{"formula": "orthorhombic cobalt(II) selenide", "sg": "Cmcm", "case": "-1% biaxial strain parallel to (001)", "xc": "DFT (PBE)", "volume [Å³/atom]": 14.6, "lab value": "unstrained CoSe (P63/mmc): volume = 15.12 Å³/atom (diffraction)"}
{"formula": "tetragonal Co2NiCu", "sg": "I4/mmm", "xc": "PET-OMat-S (machine-learned potential)", "remark": "without LO-TO splitting", "highest zone-center phonon [cm-1]": 265}